First-principles data

## ThMgRb₂Se₄ (space group P2/m, No. 10)
DD-PBE0 results
calculated smallest direct gap: 3.146 eV

## Zn₂Mg₃STe₄ (space group Cm, No. 8)
GW (G0W0@r²SCAN) results
calculated smallest direct gap: 3.099 eV

## AlGaSc₂N₄ (space group P2/m, No. 10), +2% axial strain along [100] at fixed cross-section
evGW@r²SCAN results
calculated smallest direct gap: 2.803 eV

## Mn₂SrAs₂ (space group I4/mmm, No. 139), P = 0.5 GPa
HSE06 results
calculated smallest direct gap: 1.435 eV
largest spin moment on one atom: 4.318 μB
observed: Mn2SrAs2 (P-3m1): ordered moment 3.6 μB (for Mn, give or take 0.2, at 5 K, by neutron diffraction, on a single crystal)

## Ba₂SeH₂ (space group P-3m1, No. 164), keeping the Sr₂SeH₂ lattice
PBE0-1/3 results
calculated smallest direct gap: 4.042 eV

## InNaP₂Se₃S₃ (space group P1, No. 1)
M08-SO results
calculated smallest direct gap: 4.739 eV

## NOF (nitrosyl fluoride) (space group P2₁2₁2₁, No. 19), P = 4.5 GPa
HSE06+D3(BJ) results
remark: doubtful: the cells may differ in a second way, such as a distortion that only some of them made, so their differences needn't come from the stated change
calculated smallest direct gap: 4.372 eV

## Ba3HfZrTiO9 (space group P3m1), +1% biaxial strain in the (0001) plane
M06-SX results
calculated smallest direct gap: 4.781 eV

## MgY2HfO6 (space group R-3), on the lattice of MgLa2HfO6
DD-RSH-CAM results
calculated smallest direct gap: 6.910 eV

## NaK₂RbI₄ (space group P2/m, No. 10)
GW (G0W0@r²SCAN) results
calculated smallest direct gap: 6.219 eV

## GaAl2Sb3 (space group I-4m2), at 1.5 GPa
TASK results
calculated smallest direct gap: 1.607 eV

## FrNa2AsS4 (space group I-42m), +0.75% biaxial strain in the (100) plane
HSE06 results
calculated smallest direct gap: 3.343 eV

## ZrS2 (space group P63mc)
HSE06 results
calculated smallest direct gap: 2.422 eV

## 4H-zinc sulphide
HSE12s results
calculated smallest direct gap: 3.605 eV
observed: band gap 3.85 eV (4H)

## Ca₂Li₂BrCl₅ (space group P1, No. 1)
LDA results
calculated smallest direct gap: 5.295 eV

## AlInO₃ (space group R-3, No. 148), keeping the GaAlO₃ lattice
GGA-PBEsol results
calculated smallest direct gap: 3.788 eV

## InKC₂O₆ (space group R-3, No. 148), biaxially strained by +1.6% in the (0001) plane, cell otherwise fixed
HSE06 results
calculated smallest direct gap: 5.755 eV
energy relative to the unstrained cell: 3.432 meV/atom
mean in-plane stress, positive in tension: 2.516 GPa

## Ga8As7Sb (space group P-4m2)
r²SCANh results
calculated smallest direct gap: 1.157 eV

## LuBS3 (space group C2/m)
HSE06 results
calculated smallest direct gap: 2.650 eV

## Hf2S3Se (space group C2/m)
GW (G0W0@PBEsol) results
calculated smallest direct gap: 1.592 eV

## SnAu₂BaTe₄ (space group I222, No. 23)
SCAN results
calculated smallest direct gap: 0.313 eV

## Zr2TiS3H3I3 (space group Cm), on the lattice of Zr2TiS3H3Br3
rev-vdW-DF2 results
calculated smallest direct gap: 1.551 eV

## Ca₄AsS₂Cl (space group I4/mmm, No. 139)
GGA-PBEsol results
calculated smallest direct gap: 1.225 eV

## PbCaSr₂Te₄ (space group P2/m, No. 10)
evGW0@r²SCAN results
calculated smallest direct gap: 3.164 eV

## AlGa₅As₆ (space group P31m, No. 157)
r²SCAN-L results
calculated smallest direct gap: 0.923 eV

## MgCsSb (space group P4/nmm, No. 129)
HSE12 results
calculated smallest direct gap: 1.605 eV

## InHgPTe (space group R3m, No. 160), -1.5% biaxial strain parallel to (10-10)
HSE12s results
remark: doubtful
calculated smallest direct gap: 0.200 eV

## AlGeTe₃ (space group P-31m, No. 162), keeping the AlSiTe₃ lattice
DD-r²SCANH+SOC results
calculated smallest direct gap: 1.481 eV

## TaLaBa₂Se₆ (space group R-3, No. 148)
DSH results
calculated smallest direct gap: 1.610 eV

## ZnOsNa₂C₆N₆ (space group Fm-3m, No. 225)
MS2 results
calculated smallest direct gap: 3.007 eV

## chalcopyrite ZnGeP2 (space group I-42d), -1% biaxial strain in the (001) plane
SCAN results
calculated smallest direct gap: 1.694 eV
observed: unstrained ZnGeP2 (chalcopyrite, I-42d): smallest direct gap 2.37 eV (298 K)

## CsSrF₃ (cesium strontium fluoride) (space group R-3c, No. 167)
GW (G0W0@PBEsol) results
calculated smallest direct gap: 9.596 eV